Calculated properties

In4GaP2As3 (Imm2, #44), +2% biaxial strain in the (001) plane | DFT (PBEsol) | lowest Γ-point phonon frequency excluding acoustic modes (imaginary reported as negative): 44.63 cm^-1
NbCuO3 (C2/m, #12), +0.8% biaxial strain in the (001) plane | DD-r²SCANH | calculated smallest direct gap: 2.477 eV [experiment: unstrained NbCuO3 (C2/m): smallest direct gap = 2.09 eV (powder, diffuse reflectance)]
TiSi3C4 (P3m1), +2.4% uniaxial strain along [1-100] | DFT (PBEsol) | atomic volume: 11.1 Å³/atom
MoTi2C2Si (P63mc, #186) | PET-OMAD-S (machine-learned potential) | shear modulus (VRH average): 120.6 GPa | Hill-averaged Young's modulus: 300.9 GPa | C11: 321.9 GPa | C12: 106.8 GPa | C13: 153.2 GPa | C33: 324.1 GPa
CdScY (I4mm, #107) | DFT (PBEsol) | atomic volume: 24.6 Å³/atom
SnPdBa (P63/mmc, #194) | DFT (PBEsol) | mean density of states in a window of roughly ±0.2 eV centred on E_F: 1.060 states/eV per atom | directionally averaged bare plasma frequency: 4.050 eV | ħω_p,ab: 4.699 eV | c-axis unscreened plasma energy: 2.245 eV | direction-averaged resistivity scaling figure of merit (ρ_0λ): 15.84 10⁻¹⁶ Ω m² | resistivity–mean free path product in the basal plane: 13.35 10⁻¹⁶ Ω m²
Zn3GaO4 (I-42m) | r²SCAN+rVV10 (remark: doubtful: it includes the strain energy of another functional's geometry) | ΔE_f: -1.63 eV/atom
K2AuBr2Cl2 (Cmmm) | r2SCAN meta-GGA | unit cell dimension a: 9.857 Å | cell length b: 10.78 Å | c: 4.165 Å | ρ: 3.795 g cm⁻³ | average nearest-neighbor distance: 2.705 Å | minimum first-shell distance around K: 3.237 Å
AlBiSe (P21/m), +2.4% uniaxial strain along [010] | r²SCAN+D3(BJ) | atomic volume: 30.1 Å³/atom
GaAl3P2Bi2 (R3m, #160), +1.5% biaxial strain in the (0001) plane | r²SCAN+SOC | strain-induced change in total energy: 4.487 meV atom⁻¹ | average in-plane stress (tensile positive): 1.803 GPa
CaMgPd2Ga2 (P-3m1) | GAM (remark: doubtful: it relaxed to a cell whose proportions differ from the given one's by over 8%) | mean density of states in a window of roughly ±0.2 eV centred on E_F: 0.442 states/eV per atom
AlAu2 (Cmmm, #65) | HSE06 hybrid DFT | mean density of states in a window of roughly ±0.2 eV centred on E_F: 0.164 states/eV per atom
Sr2NbO4 (I4/mmm), at 20 GPa | DFT (PBEsol) | atomic volume: 12.8 Å³/atom
LaTe2 (C2/m, #12), +1.5% uniaxial strain along [100], other dimensions held | DFT (PBEsol) | strain-induced change in total energy: 1.471 meV atom⁻¹ | uniaxial stress (+ tensile, − compressive): 0.866 GPa
YZrPd2 (Amm2) | PET-MAD-S 1.6 (machine-learned potential) | compression modulus: 102 GPa
Ca4GeSe5 (I4) | DFT (PBEsol) | mean long-wavelength refractive index: 2.750 | birefringence n_∥ − n_⊥ relative to the optic axis: 0.148